First-principles data

| crystal | space group | case | method | result | measured |
|---|---|---|---|---|---|
| MgZn2As2 | P-3m1 | temperature: 600, bands: hse06, carriers: electrons, doping: 19 | strained cells' levels (r2SCAN, without spin-orbit coupling) | electrons' deformation potential 2.7 eV | - |
| Sr3Ni2O6 | R-3c | - | r2SCAN+U | bulk modulus 128 GPa | - |
| CaC6 (calcium carbide) | #191 | - | r2SCAN | bulk modulus 166 GPa | CaC6 (rhombohedral, R-3m): bulk modulus 119 GPa (300 K, synchrotron x-ray diffraction in diamond-anvil cell) |
| Ag2ZnSiTe4 | #82 | temperature: 300 | r2SCAN+rVV10 | lattice thermal conductivity in its best direction at 300 K by the Boltzmann equation in r2SCAN 1.04 W/(m K); mean lattice thermal conductivity with one isotope of each element at 300 K by the Boltzmann equation in r2SCAN 1.02 W/(m K); share of the heat-carrying phonons' scattering that is by four-phonon collisions at 300 K by the Boltzmann equation in r2SCAN 26.5 %; free path beyond which half of the heat is carried at 300 K by the Boltzmann equation in r2SCAN 32.5 nm; lattice thermal conductivity along a at 300 K by the Boltzmann equation in r2SCAN 1.04 W/(m K); lattice thermal conductivity along b at 300 K by the Boltzmann equation in r2SCAN 1.04 W/(m K) | - |
| Be2GeSiN4 | I-42m | - | r2SCAN | bulk modulus 230 GPa | - |
| ZnBe2Te3 (zinc beryllium telluride) | #9 | - | r2SCAN | shear modulus 36 GPa; Young's modulus 88 GPa | - |
| HBO2 | #1 | - | r2SCAN | shear modulus 73 GPa; Young's modulus 164 GPa | - |
| Ti5Be2B8 (titanium beryllium boride) | #38 | - | r2SCAN | density 4.25 g/cm³; energy above competing phases 29 meV/atom; cohesive energy 6.27 eV/atom; states at Fermi level 0.23 per eV per atom | - |
| Al4(P2S6)3 | #5 | - | Boltzmann equation in r2SCAN+rVV10 | share of the lattice thermal conductivity that is tunnelling between modes at 300 K by the Boltzmann equation in r2SCAN 4.35 %; ratio of the best direction's lattice thermal conductivity to the worst's at 300 K by the Boltzmann equation in r2SCAN 3.94; lattice thermal conductivity in r2SCAN with dispersion forces at 300 K in the worst direction 2.01 W/(m K); mean width of the phonons, as a share of their frequency, in r2SCAN with dispersion forces at 300 K 1.4 %; mean lattice thermal conductivity at 300 K by the Boltzmann equation in r2SCAN 5.95 W/(m K) | - |
| CrTaO4 (chromium tantalum oxide) | #26 | temperature: 300 | Boltzmann equation in PET-OMat, on a structure that the potential relaxed and DFT didn't | share of the lattice thermal conductivity that is tunnelling between modes at 300 K by the Boltzmann equation in a learned potential 2.00 %; share of the heat-carrying phonons' scattering that is by four-phonon collisions at 300 K by the Boltzmann equation in a learned potential 7.0 %; free path beyond which half of the heat is carried at 300 K by the Boltzmann equation in a learned potential 54.9 nm; lattice thermal conductivity along a at 300 K by the Boltzmann equation in a learned potential 29.21 W/(m K); lattice thermal conductivity along b at 300 K by the Boltzmann equation in a learned potential 8.98 W/(m K); lattice thermal conductivity along c at 300 K by the Boltzmann equation in a learned potential 9.08 W/(m K) | - |
| CuIn3P2Te2 | #115 | - | r2SCAN+rVV10 | bulk modulus 61 GPa | - |
| CrAl4 | Im-3m | - | PBEsol | formation energy 0.02 eV/atom | CrAl4 (ε): formation enthalpy -85.9 kJ/mol |